Computed values

r2SCAN+rVV10 run on tungsten fluoride WF5 [#15] finished: density of states within about 0.4 eV of the Fermi energy = 0.547 states/eV per atom
DFT-r2SCAN run on WNi4 intermetallic [#166] (remark: without LO-TO splitting) finished: top zone-centre optical mode = 280 cm-1
PBEsol+DMFT run on VMoSSe3 [#156], in the unit cell of NbMoSSe3 finished: largest local d moment surviving at long times in the paramagnet = 0.611 μ_B, largest instantaneous d-shell magnetic moment = 1.881 μ_B, quasiparticle mass enhancement factor m*/mb = 1.632
HSE06+D3(BJ) run on SnSi2P3 [#1] (remark: doubtful: it includes the strain energy of another functional's geometry) finished: ΔEf = -0.1 eV/atom
DFT-r2SCAN run on La2CuAgPt4Zn4 [#10] finished: theoretical density = 11.50 g/cm^3, ⟨dNN⟩ = 2.651 angstrom, a-axis lattice constant = 5.452 angstrom, cell parameter along the b axis = 8.131 angstrom, c-axis lattice parameter = 5.515 angstrom, β (conventional cell) = 118.3 degrees
PET-OMAD-S (machine-learned potential) run on In4AlP4As [#44] finished: Hill shear modulus = 30.94 GPa, Hill-averaged Young's modulus = 80.02 GPa, Poisson's ratio (Voigt–Reuss–Hill average) = 0.293, Vickers hardness HV from an empirical formula = 4.673 GPa, longitudinal sound velocity vl (polycrystalline) = 4.804 km/s, vt (polycrystal) = 2.600 km/s
DFT-PBEsol run on GeTaSi2C3Sn [Cm] finished: lowest q = 0 optical phonon frequency ν_opt (minus sign if imaginary) = 108.2 cm-1
DFT (LDA) run on scheelite-type CaMoO4, [001] axis strained uniaxially by +2% finished: average volume per atom = 12 Å3/atom [measured: unstrained CaMoO4 (I41/a): volume 12.99 Å³/atom (298 K, diffraction)]
r2SCAN+D3(BJ) run on sodium uranium oxide Na2UO4 [#139] (remark: without LO-TO splitting) finished: top zone-centre optical mode = 745 cm-1
DFT-HSE06 run on Ga2SbBi [#122] finished: ΔEf = -0.1 eV/atom
DFT-PBEsol run on gallium vanadium oxide GaVO4 [#141], P = 6 GPa finished: lowest q = 0 optical phonon frequency ν_opt (minus sign if imaginary) = -111.2 cm-1, average high-frequency dielectric constant = 5.108, directionally averaged long-wavelength refractive index = 2.260
SCAN+rVV10 run on Al3P2As [I-4m2] finished: harmonic mean of the directional hole effective masses = 0.328 m0